Calculated properties

Crystal & Symmetry & System & experiment & Method & Remark & Result \\
\hline
rhombohedral N$_2$NaNb & R$\bar{3}$m & - & - & GGA-PBE & - & cell volume per atom 12.1 A^3/atom \\
cubic Cu$_2$NiSb & Fm$\bar{3}$m & - & - & GGA-PBEsol & - & cell volume per atom 13.7 A^3/atom \\
trigonal GeSSe$_3$Sn & P3m1 & - & - & r²SCAN+D3(BJ) & - & cell volume per atom 23.8 A^3/atom \\
orthorhombic HfO$_4$Ti & Cmmm & +0.8% (001) biaxial strain & - & GGA-PBEsol & - & effective mass of electrons 0.96 m_e \\
TiS & P-6m2 & +2% uniaxial strain along [0001] & - & GFN1-xTB (tight binding) & without LO-TO splitting & top zone-centre optical mode 280 1/cm \\
trigonal As$_2$CaV$_2$ & P$\bar{3}$m1 & -0.75% (0001) biaxial strain & - & DFT-LDA & - & cell volume per atom 18.2 A^3/atom \\
tetragonal Ru$_2$TiW & P4/mmm & - & - & MS2 & - & mean density of states in a window of roughly ±0.2 eV centred on E$_F$ 0.665 states/eV per atom; average Fermi velocity 4.623 10⁵ m/s \\
orthorhombic MoO$_9$W$_2$ & Cmmm & P = 7.5 GPa & - & GGA-PBE & - & a 7.349 Å; unit-cell parameter b 12.70 Å; lattice constant c 3.787 Å; mass density 5.711 g cm⁻³; average nearest-neighbor distance ⟨d$_{NN}$⟩ 1.893 Å; minimum first-shell distance around W 1.894 Å \\
Fe2Co3Pd3 & R-3m & - & - & SevenNet-0 (machine-learned potential) & - & arithmetic mean of the Voigt and Reuss shear moduli 32.85 GPa; Young's modulus (Voigt–Reuss–Hill average) 93.14 GPa; elastic stiffness constant C$_{11}$ 269.0 GPa; elastic stiffness constant C$_{12}$ 169.1 GPa; elastic stiffness constant C$_{13}$ 133.7 GPa; elastic stiffness constant C$_{33}$ 286.5 GPa \\
MnO$_3$Ti-II & - & P = 2.5 GPa & MnO3Ti (R-3) at ambient pressure: volume 10.89 Å³/atom (diffraction) & rigid-ion Morse (force field) & - & cell volume per atom 10.6 A^3/atom \\
monoclinic LaNbO$_6$V & C2 & - & - & PBE+U & - & formation energy from the elements -3.19 eV/atom \\
rhombohedral Al$_2$AsP & R3m & ε_[1$\bar{1}$00] = -1.5%, uniaxial & - & GFN1-xTB (tight binding) & - & strain energy 1.383 meV per atom; uniaxial normal stress (compression negative) -1.362 GPa \\
SnGeSiS6 & Cc & -3% biaxial strain in the (001) plane & - & PET-OMat-S (machine-learned potential) & - & strain energy 5.412 meV per atom; mean biaxial stress (tension positive) -1.077 GPa \\
cubic MgO$_6$ReSr$_2$ & Fm$\bar{3}$m & +6.75% [001]/[110] shear strain & - & GGA-PBE & - & magnetization M 0.10 μB/atom \\
orthorhombic CSi & Amm2 & - & CSi (R3m): volume 10.33 Å³/atom (diffraction) & GGA-PBE & - & cell volume per atom 11.1 A^3/atom \\
rhombohedral Al$_2$GaInO$_6$ & R3 & - & - & PET-OMAD-S+D3(BJ) (machine-learned potential) & - & cell volume per atom 9.6 A^3/atom \\